Computed values

- TiHf2O6 (#21), applied [100]–[010] shear of +1.2%: rev-vdW-DF2+U calculated smallest direct gap 4.568 eV
- InAuS3 (#9), -0.75% isotropic strain within the (001) plane: HSE06@PBE calculated smallest direct gap 2.409 eV
- ScNbO4 (#65), applied [001]–[100] shear of +6.75%: HSE06 calculated smallest direct gap 3.525 eV [experimental value: unstrained ScNbO4 (monoclinic wolframite-type, P2/c): band gap = 4.8 eV (powder, UV-vis diffuse reflectance)]
- GeScSb3S7 (#156), under uniaxial strain of -3% in the [0001] direction, other dimensions fixed: rVV10 calculated smallest direct gap 0.512 eV
- rock-salt SnSe (Fm-3m): r2SCAN+rVV10 (remark: doubtful: the gap is so narrow that the bands may be crossed or inverted) calculated smallest direct gap 0.029 eV [experimental value: SnSe (orthorhombic (GeS-type, Pnma)): smallest direct gap = 1.07 eV (single crystal, 20 K, photoreflectance)]
- WHfSi2O8 (#44), +2% isotropic strain within the (001) plane: HSE06@PBE calculated smallest direct gap 1.400 eV
- LaAlPAs (#156): PBE (remark: doubtful: the gap is so narrow that the bands may be crossed or inverted) calculated smallest direct gap 0.689 eV
- ordered Mg0.25Zn0.75Te (#8): PBE calculated smallest direct gap 1.168 eV [experimental value: Mg0.25Zn0.75Te (alloy, F-43m): band gap = 2.4 eV (UV-vis-NIR transmittance)]